DFT results

Q: What does PBEsol give for a 2D slab of ordered SnS0.5Se1.5 (remark: doubtful)?
A: The EA is 5.23 eV.

In the lab, Si3N4 (amorphous) shows an electron affinity of 2 eV.
Q: What does PBE0@PBE give for the (0001) surface plane of beta-silicon nitride (P6_3/m) (4.4 Å film)?
A: The EA is 3.79 eV.

Q: What does PBEsol give for the (111) surface plane of Si (silicon) (6.3 Å film, hydrogen-capped)?
A: The EA is 3.58 eV.

Q: What does HSE06+D4 give for the (11-20) surface plane of InGaAsBi (R3m) (11.0 Å film)?
A: The EA is 3.81 eV.

Q: What does LDA give for a sheet of SnPtSe4 (P21/m) (1 layer)?
A: The EA is 4.65 eV.

Task: estimate the PBE result for the (10-10) surface plane of ordered Mg0.5Zn0.5Se (P6_3mc) (10.8 Å film).
Answer: EA 4.01 eV

Q: What does vdW-DF-cx give for a 2D slab of Hg2OI (C2/c) (2 layers) (remark: doubtful: the cells may differ in a second way, such as a distortion that only some of them made, so their differences needn't come from the stated change)?
A: The EA is 3.95 eV.

Task: estimate the PBEsol result for the (010) surface plane of Ge2Sb2Te5 (GST) (Cm) (12.0 Å film).
Answer: EA 4.16 eV

Task: estimate the rev-vdW-DF2 result for a 2D slab of alpha-mercurous molybdate (1 layer).
Answer: EA 4.98 eV

Task: estimate the PBEsol result for the (11-20) surface of InGaZnO4 (R3m) (8.3 Å film).
Answer: EA 4.69 eV

Experimentally, InSe (layered, R3m) has an electron affinity of 4.45 eV (few layers).
Q: What does LDA give for a 2D slab of γ-indium monoselenide (R3m) (1 layer)?
A: The EA is 4.46 eV.

Q: What does PBE give for the (110) surface plane of PbGeSSe (Pmn2_1) (7.6 Å film)?
A: The EA is 3.50 eV.